Simulation summary

crystal & symmetry & system & experiment & method & work function [eV] \\
\hline
Nb$_{4}$CoSi & #124 & (101)-oriented surface, 5.8 Å slab & - & AM05 & 3.65 \\
La$_{2}$MnGa$_{6}$ & #225 & (111)-oriented surface, 5.1 Å slab & - & LDA & 3.62 \\
CoNiSi4 & R-3m & (11-20) surface, 7.5 Å film & - & AM05 & 4.95 \\
3R-TaS2 & R3m & sheet, 1 layer & TaS2 (P63/mmc): work function 5.6 eV & LDA & 6.14 \\
PtCuAl$_{2}$ & #4 & (100)-oriented surface, 14.2 Å slab & - & PBEsol & 4.76 \\
C40 TaGe$_{2}$ & - & (0001)-oriented surface, 4.5 Å slab & - & r2SCAN & 4.33 \\
HfTe$_{2}$ & #164 & nanosheet, 4-layer-thick film & - & LDA & 5.04 \\
CoWP & #62 & (001)-oriented surface, 10.0 Å slab & - & r2SCAN & 4.33 \\